Calculated properties

- potassium [Im-3m, No. 229], [110] axis strained uniaxially by -1%: GGA-PBEsol electron-phonon mass enhancement parameter λ 0.131, electronic mean free path at T = 300 K 35.60 nm; vs lab value: unstrained K (Im-3m): electron–phonon coupling constant = 0.13 (empirical, from tunnelling, Tc and specific heat)
- barium-I, external pressure of 1.5 GPa: r²SCAN electron-phonon mass enhancement parameter λ 0.280, electronic mean free path at T = 300 K 9.990 nm
- rocksalt scandium phosphide [Fm-3m, No. 225]: r²SCAN electron-phonon mass enhancement parameter λ 0.107, electronic mean free path at T = 300 K 32.40 nm
- WC-type niobium nitride, under biaxial strain of +2% in the (11-20) plane, other dimensions fixed: GGA-PBEsol (remark: doubtful) electron-phonon mass enhancement parameter λ 0.093, electronic mean free path at T = 300 K 23.22 nm; vs lab value: unstrained NbN (Fm-3m): electron–phonon coupling constant = 0.906 (by McMillan's formula)
- B19 IrW, under biaxial strain of +1.5% in the (001) plane, other dimensions fixed: GGA-PBEsol electron-phonon mass enhancement parameter λ 0.482, electronic mean free path at T = 300 K 7.597 nm
- B1 scandium monosulfide: GGA-PBEsol (remark: doubtful) electron-phonon mass enhancement parameter λ 0.784; vs lab value: electron–phonon coupling constant = 0.61 (rocksalt, ceramic, by McMillan's formula, specific heat with McMillan formula)
- V [Im-3m], at 4 GPa: r²SCAN (remark: doubtful) electron-phonon mass enhancement parameter λ 2.149, electronic mean free path at T = 300 K 1.306 nm; vs lab value: V (Im-3m) at ambient pressure: electron–phonon coupling constant = 0.6 (empirical, from tunnelling or Tc measurements)
- CsCl-type RuZr: GGA-PBEsol electron-phonon mass enhancement parameter λ 0.171, electronic mean free path at T = 300 K 31.54 nm